| formula | symmetry | case | method | result | expt. |
|---|---|---|---|---|---|
| LaNbO4 | #115 | at 6 GPa | GGA-PBE | calculated band gap 1.43 eV | LaNbO4 (C2/c): optical gap = 4.35 eV (from a fit that allows for excitons, at an unstated temperature, by diffuse reflectance, on a powder) |
| PtSTe | Cm | +3% uniaxial strain along [010] | r²SCAN | calculated band gap 0.00 eV | - |
| ZnIn2Se4 | #39 | - | GGA-PBEsol | density 5.471 g/cm³; mean distance to the nearest neighbour 2.519 Å; lattice constant a 8.035 Å; lattice constant b 8.042 Å; lattice constant c 11.48 Å | ZnIn2Se4 (defect chalcopyrite, I-4): density = 5.44 g/cm³ |
| ordered BaZr0.5Ti0.5O3 | #99 | -3.6% (001) biaxial strain | PBEsol+U | calculated smallest direct gap 2.897 eV | - |